Crystal & Space group & System & Theory & Remark & Result & observed \\
\hline
Mg$_3$Ir$_2$Ag & P4/mmm & - & PET-OMat-S (machine-learned potential) & - & energy of formation -0.30 eV per atom & - \\
CaLaPd$_5$P$_2$ & P4/mmm & Hf dopant on a Ca site (HfCa), site fraction 1/4 & GGA-PBEsol & - & density of states within about 0.4 eV of the Fermi level 0.301 states/eV per atom & - \\
ordered Cd$_{0.8}$Zn$_{0.2}$Se$_{0.4}$Te$_{0.6}$ & Imm2 & (010) slab, 6.6 Å thin film & GGA-PBEsol & - & surface energy 0.33 J/m² & - \\
Li$_9$BiSb$_2$ & Immm & - & HISS+SOC & - & calculated band gap 0.86 eV & - \\
LaPd6Te2 & I4mm & (100) surface, 8.2 Å film & GGA-PBEsol & - & work function 4.21 eV & - \\
ZnWN$_2$ & P6$_3$/mmc & (11$\bar{2}$0) slab, 5.8 Å thin film & HSE & - & electron affinity 3.37 eV & - \\
Ir$_4$CuAl$_5$ & P4/mmm & (110) slab, 4.2 Å thin film & rev-vdW-DF2 & doubtful: it includes the strain energy of another functional's geometry & surface energy 2.12 J/m² & - \\
MnNi$_2$Ga$_3$ & P4/mmm & (110) slab, 7.7 Å thin film & r²SCAN & - & spin polarisation near the Fermi level -7.43 %; largest spin moment on one atom 3.961 μB & - \\
Ni2GeO4 & Fd-3m & Zr substituting for Ni, 1 in 8 & r²SCAN & doubtful & substitution energy -2.62 eV & - \\
RbH$_2$OF & Pnma & - & HSE & - & calculated widest gap near the Fermi level 7.315 eV; calculated gap between filled and empty levels 7.315 eV & - \\
Co3PdNi6 & P21/m & - & MACE-MPA-0 (machine-learned potential) & - & bulk modulus 209 GPa & - \\
NaLiY2F8 & Cmcm & - & HSE & - & lattice constant a 10.50 Å; lattice constant b 8.293 Å; lattice constant c 7.045 Å & a = 10.383, b = 8.238, c = 6.995 Å (293 K, diffraction, on the paper's own axes) \\
Ti$_5$NiGa$_4$ & P4/mmm & (101) slab, 11.0 Å thin film & GGA-PBEsol & - & net moment 0.04 μB per atom & - \\
RuAsSe & P2$_1$ & C dopant on an As site (CAs) (site 1 of 2), site fraction 1/12 & r²SCAN+D3(BJ)-ATM & - & calculated widest gap near the Fermi level 0.573 eV; calculated gap between filled and empty levels 0.153 eV & - \\
NaBaCoH$_6$ & F$\bar{4}$3m & Y dopant on a Ba site (YBa), site fraction 1/4 & HSE & doubtful: differences from other cells or methods may come from unequal k-meshes, smearings or other settings & calculated widest gap near the Fermi level 3.502 eV; net spin moment of the cell 0.250 μB; largest spin moment on one atom 0.040 μB & - \\
Cs$_2$KIrF$_6$ & Fm$\bar{3}$m & (110) slab, 9.6 Å thin film & HISS & - & ionization potential 5.89 eV & - \\